crystal  symmetry  case  method  remark  result  measured
VSbO$_5$  P4/nmm  -  rVV10  doubtful: it relaxed to a cell whose proportions differ from the given one's by over 8%  electron band mass 1.29 mₑ  -
Hf$_6$TeSe$_3$  Amm2  +0.5% equibiaxial strain in (001)  DFT-LDA  -  electronic DOS in a window of about ±0.2 eV centered on the Fermi energy 0.389 states/eV per atom  -
HfZrV$_2$Ge$_2$  I4mm  -  HSE06 hybrid DFT  -  mean atomic volume 16.5 Å³ per atom  -
Ba2RuH6  Fm-3m  -  r2SCAN meta-GGA  -  calculated density 4.894 g/cm^3; average nearest-neighbor distance 1.978 Å; lattice constant a 8.032 Å; ⟨d$_{NN}$⟩ (Ba site, 12-fold coordination) 2.853 Å  -
KBr$_2$  C2/m  +4.5% equibiaxial strain in (100)  DFT (PBEsol)  -  computed electronic band gap 2.12 eV  -
La$_3$YO$_8$  Cm  -  DFT (PBEsol)  -  polycrystalline longitudinal sound velocity 5.417 km/s; transverse elastic wave velocity in the polycrystal 2.929 km/s; Debye temperature (elastic) 400.0 K  -
TiSi (titanium monosilicide)  Cmcm  -  r2SCAN meta-GGA  -  ρ(300 K) 16.5 μΩ cm  TiSi (orthorhombic, Pnma): resistivity 63 μΩ cm
Mg5Ag3  Cmmm  -  r2SCAN meta-GGA  -  electronic DOS in a window of about ±0.2 eV centered on the Fermi energy 0.266 states/eV per atom  -
InGa4AlSb6  P3m1  -4.5% uniaxial strain along [11-20]  HSE06 hybrid DFT  -  computed minimum direct band gap 0.317 eV; strain energy 17.38 meV atom⁻¹; axial stress under uniaxial loading (tensile positive) -4.268 GPa  -
ScAu$_5$  F$\bar{4}$3m  -  DFT-LDA  -  formation energy per atom -0.29 eV/atom  -
NbWTiO$_9$  P3m1  -  PET-OMat-S (machine-learned potential)  without LO-TO splitting  maximum zone-center phonon frequency (no LO-TO splitting) 859 cm^-1  -
BaSrTe$_2$  R$\bar{3}$m  uniaxial strain ∥ [11$\bar{2}$0]: -1.5%  HSE06 hybrid DFT  -  computed minimum direct band gap 2.907 eV; strain energy 1.219 meV atom⁻¹; axial stress under uniaxial loading (tensile positive) -0.624 GPa  -
Na$_3$LuI$_6$  R3  -  HSE06 hybrid DFT  -  computed minimum direct band gap 4.765 eV  -
GeF$_4$ (germanium tetrafluoride)  I$\bar{4}$3m  pressure: 2 GPa  HSE06+D3  -  mean atomic volume 14.1 Å³ per atom  GeF4 (I-43m) at ambient pressure: volume 16.50 Å³/atom (diffraction)
As$_2$Se$_3$ (arsenic triselenide)  R$\bar{3}$m  -  rev-vdW-DF2  -  mean atomic volume 23.2 Å³ per atom  As2Se3 (P21/c): volume 25.62 Å³/atom (diffraction)
In2Se  Cmcm  -  r2SCAN meta-GGA  -  mean atomic volume 26.8 Å³ per atom  -
Sc$_2$InGaN$_4$  R$\bar{3}$m  -  PET-OMAD-S (machine-learned potential)  -  Hill shear modulus 88.26 GPa; Young's modulus E in the Hill approximation 230.4 GPa; single-crystal elastic constant C11 361.8 GPa; single-crystal elastic constant C12 140.6 GPa; single-crystal elastic constant C13 100.3 GPa; single-crystal elastic constant C33 368.0 GPa  -
TiAg2BeSe4  I-42m, tetragonal  on the lattice of BeAg2TiS4  DD-RSH-CAM  -  computed electronic band gap 1.88 eV  -
Mg$_2$Zn$_4$Se$_5$Te  P3m1  -  HISS  -  computed minimum direct band gap 2.034 eV; orientationally averaged effective hole mass (harmonic average) 0.340 mₑ  -
AcZn$_2$PAs$_4$  I$\bar{4}$2m  -  DFT (PBEsol)  -  formation energy per atom -0.37 eV/atom  -
open-framework silicon (Si24)  -  -  SevenNet-0 (machine-learned potential)  -  lowest optical-branch frequency at the BZ center (negative for an imaginary mode) 53.10 cm^-1  -
SnPt$_3$S$_6$Se$_2$  P3m1  -  MACE-MPA-0+D3(BJ) (machine-learned potential)  -  Hill shear modulus 22.98 GPa; Young's modulus E in the Hill approximation 59.94 GPa; single-crystal elastic constant C11 159.7 GPa; single-crystal elastic constant C12 65.47 GPa; single-crystal elastic constant C13 35.45 GPa; single-crystal elastic constant C33 32.83 GPa  -
Mg$_2$AsP$_7$  P1  -2% equibiaxial strain in (001)  HSE06 hybrid DFT  -  computed minimum direct band gap 1.151 eV; strain energy 6.129 meV atom⁻¹; average in-plane stress (σ$_{xx}$ + σ$_{yy}$)/2 (tensile > 0) -2.507 GPa  -
Cs$_2$Pd$_2$PtSe$_4$  Fmmm  -  HSE06 hybrid DFT  -  computed electronic band gap 1.85 eV  -